Computed values

We ran DFT-LDA on HfRuCoAl in F-43m and found that its Poisson's ratio (Hill average) is 0.287, its longitudinal speed of sound in a polycrystal is 5.716 km/s, its transverse speed of sound in a polycrystal is 3.123 km/s and its elastic Debye temperature is 432.7 K.
We ran DFT (PBEsol) on As1 Si1 W6 in Pm-3 and found that its Poisson's ratio (Hill average) is 0.321, its longitudinal speed of sound in a polycrystal is 5.106 km/s, its transverse speed of sound in a polycrystal is 2.619 km/s and its elastic Debye temperature is 354.5 K.
When P2 V1 W1 in Imm2 is calculated with DFT (PBEsol), the Poisson's ratio (Hill average) is 0.252, the longitudinal speed of sound in a polycrystal is 6.678 km/s, the transverse speed of sound in a polycrystal is 3.845 km/s and the elastic Debye temperature is 533.0 K.
When Cl3 Mg3 P1 in Pm-3m is calculated with BEEF-vdW, the Poisson's ratio (Hill average) is 0.219, the longitudinal speed of sound in a polycrystal is 6.453 km/s, the transverse speed of sound in a polycrystal is 3.869 km/s and the elastic Debye temperature is 463.8 K.
We ran PET-MAD-S 1.6+D3(BJ) (machine-learned potential) on HfPtS2Se2 in Cm and found that its Poisson's ratio (Hill average) is 0.282.
When RuSn in Pm-3m is calculated with DFT (PBEsol), the Poisson's ratio (Hill average) is 0.340, the longitudinal speed of sound in a polycrystal is 5.052 km/s, the transverse speed of sound in a polycrystal is 2.486 km/s and the elastic Debye temperature is 327.6 K.
When Mg2 O7 Ta2 in Fd-3m is calculated with DFT (PBEsol), the Poisson's ratio (Hill average) is 0.240, the longitudinal speed of sound in a polycrystal is 6.349 km/s, the transverse speed of sound in a polycrystal is 3.715 km/s and the elastic Debye temperature is 535.9 K.
When Al1 O1 Y3 in Pm-3m is calculated with SG4, the Poisson's ratio (Hill average) is 0.242, the longitudinal speed of sound in a polycrystal is 5.731 km/s, the transverse speed of sound in a polycrystal is 3.342 km/s and the elastic Debye temperature is 403.4 K.
We ran DFT (PBEsol) on Ce3 Cr1 N1 in Pm-3m and found that its Poisson's ratio (Hill average) is 0.373, its longitudinal speed of sound in a polycrystal is 3.689 km/s, its transverse speed of sound in a polycrystal is 1.661 km/s and its elastic Debye temperature is 200.1 K.
When Ba1 Ca1 O6 Ra1 S1 in F-43m is calculated with PBEsol+D3(BJ), the Poisson's ratio (Hill average) is 0.261, the longitudinal speed of sound in a polycrystal is 5.890 km/s, the transverse speed of sound in a polycrystal is 3.349 km/s and the elastic Debye temperature is 475.1 K.
We ran DFT (PBEsol) on Cs2 Li1 Mn2 Na1 Te4 in C222 (remark: not the ground state) and found that its Poisson's ratio (Hill average) is 0.256, its longitudinal speed of sound in a polycrystal is 2.738 km/s, its transverse speed of sound in a polycrystal is 1.568 km/s and its elastic Debye temperature is 162.8 K.
When Co3Pt6Ni2Pd in P-1 is calculated with DFT (PBEsol), the Poisson's ratio (Hill average) is 0.307, the longitudinal speed of sound in a polycrystal is 4.966 km/s, the transverse speed of sound in a polycrystal is 2.619 km/s and the elastic Debye temperature is 367.3 K.
When In1 O4 P1 in F-43m is calculated with DFT-LDA, the Poisson's ratio (Hill average) is 0.445, the longitudinal speed of sound in a polycrystal is 6.665 km/s, the transverse speed of sound in a polycrystal is 2.100 km/s and the elastic Debye temperature is 254.4 K.
When Co1 Si1 V1 in F-43m is calculated with HSE06 hybrid DFT, the Poisson's ratio (Hill average) is 0.268, the longitudinal speed of sound in a polycrystal is 7.968 km/s, the transverse speed of sound in a polycrystal is 4.486 km/s and the elastic Debye temperature is 636.0 K.
As measured, InN (wurtzite, P63mc) has a Debye temperature of 660 K (calorimetric, calorimetry). We ran r2SCAN meta-GGA on B1 InN and found that its Poisson's ratio (Hill average) is 0.254, its longitudinal speed of sound in a polycrystal is 6.269 km/s, its transverse speed of sound in a polycrystal is 3.599 km/s and its elastic Debye temperature is 510.6 K.
When LiCaCoH6 in F-43m is calculated with DFT-LDA, the Poisson's ratio (Hill average) is 0.245, the longitudinal speed of sound in a polycrystal is 6.215 km/s, the transverse speed of sound in a polycrystal is 3.614 km/s and the elastic Debye temperature is 596.3 K.
When Ga4 In1 Mg1 Se8 in F-43m is calculated with HSE06 hybrid DFT, the Poisson's ratio (Hill average) is 0.386.
We ran DFT (PBEsol) on Cu2 Hf1 Sc1 in I4/mmm and found that its Poisson's ratio (Hill average) is 0.352, its longitudinal speed of sound in a polycrystal is 4.410 km/s, its transverse speed of sound in a polycrystal is 2.109 km/s and its elastic Debye temperature is 277.9 K.
When ZnSnF6 in Fm-3m is calculated with PBEsol+D3(BJ)-ATM, the Poisson's ratio (Hill average) is 0.335, the longitudinal speed of sound in a polycrystal is 5.824 km/s, the transverse speed of sound in a polycrystal is 2.898 km/s and the elastic Debye temperature is 386.7 K.
We ran DFT (PBEsol) on B3 BeSe and found that its Poisson's ratio (Hill average) is 0.226, its longitudinal speed of sound in a polycrystal is 5.921 km/s, its transverse speed of sound in a polycrystal is 3.525 km/s and its elastic Debye temperature is 453.0 K.
When HfAuAl in F-43m is calculated with DFT (PBEsol), the Poisson's ratio (Hill average) is 0.297, the longitudinal speed of sound in a polycrystal is 4.441 km/s, the transverse speed of sound in a polycrystal is 2.386 km/s and the elastic Debye temperature is 291.7 K.
We ran HSE06 hybrid DFT on Sr2Co2GaGe in P4mm and found that its Poisson's ratio (Hill average) is 0.164, its longitudinal speed of sound in a polycrystal is 3.568 km/s, its transverse speed of sound in a polycrystal is 2.262 km/s and its elastic Debye temperature is 256.3 K.
We ran DFT (PBEsol) on Al1 Mg1 Rh1 Zr1 in F-43m and found that its Poisson's ratio (Hill average) is 0.310, its longitudinal speed of sound in a polycrystal is 5.814 km/s, its transverse speed of sound in a polycrystal is 3.049 km/s and its elastic Debye temperature is 400.0 K.
When Ag1 F6 Te1 in Fm-3m is calculated with DFT (PBEsol), the Poisson's ratio (Hill average) is 0.383.
When Ag1 Nb1 Ni4 in F-43m is calculated with r2SCAN meta-GGA, the Poisson's ratio (Hill average) is 0.300, the longitudinal speed of sound in a polycrystal is 5.986 km/s, the transverse speed of sound in a polycrystal is 3.201 km/s and the elastic Debye temperature is 459.6 K.
We ran DFT-LDA on CaIn3 in Pm-3m and found that its Poisson's ratio (Hill average) is 0.255, its longitudinal speed of sound in a polycrystal is 3.492 km/s, its transverse speed of sound in a polycrystal is 2.004 km/s and its elastic Debye temperature is 229.7 K.
We ran DFT (PBEsol) on Au1 Cu4 Pd1 in F-43m and found that its Poisson's ratio (Hill average) is 0.354, its longitudinal speed of sound in a polycrystal is 4.528 km/s, its transverse speed of sound in a polycrystal is 2.153 km/s and its elastic Debye temperature is 308.2 K.
We ran HSE06 hybrid DFT on CsTaF6 in Fm-3m and found that its Poisson's ratio (Hill average) is 0.350.
When V6GeSn in Pm-3 is calculated with DFT (PBEsol), the Poisson's ratio (Hill average) is 0.382, the longitudinal speed of sound in a polycrystal is 5.804 km/s, the transverse speed of sound in a polycrystal is 2.537 km/s and the elastic Debye temperature is 355.1 K.
We ran HSE06 hybrid DFT on In1 La7 in Fm-3m and found that its Poisson's ratio (Hill average) is 0.305, its longitudinal speed of sound in a polycrystal is 2.644 km/s, its transverse speed of sound in a polycrystal is 1.401 km/s and its elastic Debye temperature is 142.3 K.
When SrSi2 (P4332) is measured, the Debye temperature is 380 K (polycrystal, from elastic constants, quoted from Hashimoto et al.). When cubic SrSi2 is calculated with PET-OMAD-S (machine-learned potential), the Poisson's ratio (Hill average) is 0.274, the longitudinal speed of sound in a polycrystal is 5.333 km/s, the transverse speed of sound in a polycrystal is 2.974 km/s and the elastic Debye temperature is 347.8 K.
We ran HSE06 hybrid DFT on Mo3 Rh1 in Pm-3n and found that its Poisson's ratio (Hill average) is 0.332, its longitudinal speed of sound in a polycrystal is 6.339 km/s, its transverse speed of sound in a polycrystal is 3.177 km/s and its elastic Debye temperature is 430.7 K.